Simulation summary

| crystal | symmetry | theory | calculated bandgap energy [eV] | experiment |
|---|---|---|---|---|
| La2RhAs2 | P63/mmc | r²SCAN | 0.0 | - |
| Fe(OH)Cl | Cmc21 | r²SCAN+U+rVV10 | 2.8 | - |
| monoclinic Hg1 O6 Se2 Sr1 | P2_1/c | HSE06 | 4.7 | - |
| tetragonal lead mercury fluoride (PbHg2F4) | P4/nmm | G0W0 with spin-orbit coupling | 3.8 | - |
| three-layer Aurivillius La2Bi2Ti3O12 | - | r²SCAN | 2.6 | - |
| orthorhombic sodium silver antimonide (Na2AgSb) | Cmcm | HSE06 | 1.1 | - |
| tetragonal Cu2 Mn1 O2 Se2 Sr2 | I4/mmm | r²SCAN | 0.3 | - |
| sulvanite (Cu3VS4) | - | HSE06 | 2.0 | band gap = 1.55 eV (powder, optical spectroscopy) |
| triclinic manganese fluoride (MnF4) | P-1 | HSE06 | 3.0 | - |
| orthorhombic Ag1 Hg1 Se1 Te1 Tl1 | Pnma | HSE06 | 1.0 | - |
| HgSi2O4Cl2 | P21/m | r²SCAN+rVV10 | 3.5 | - |
| trigonal rubidium beryllium fluoride (RbBe2F5) | P31m | r²SCAN+rVV10 | 7.7 | - |
| monoclinic Cs1 F1 Hg1 Se1 | C2/m | HSE06 | 3.2 | - |
| tetragonal iron zinc indium hydride (Fe6ZnInH2) | P4/mmm | r²SCAN | 0.0 | - |
| Na7LiO4 | Pm | HSE06 | 3.8 | - |
| Cs4RbBr5 | R-3m | HSE06 | 5.7 | - |
| BrF5 | I4 | HSE06 | 5.4 | - |
| gamma-Sr2GeSe4 | - | HSEsol | 2.7 | band gap = 2.0 eV (optical) |
| tetragonal copper magnesium tin sulfide (Cu2MgSnS4) | I-42m | HSE06 | 1.5 | band gap = 1.6 eV |
| monoclinic lithium lutetium cadmium oxide (Li7Lu7Cd2O16) | Cm | HSE06 | 4.6 | - |
| cubic Mg4 N2 Te1 | Fd-3m | PBE | 2.0 | - |
| HgTe | Pnma | HSE06 | 1.3 | HgTe (zincblende, F-43m): band gap = 0.0 eV (298 K, zero-gap, direct) |
| orthorhombic cesium copper thorium selenide (CsCuThSe3) | Cmcm | PBE | 1.7 | - |
| orthorhombic barium titanium germanide (Ba2TiGe2) | Ibam | HSE06 | 0.0 | - |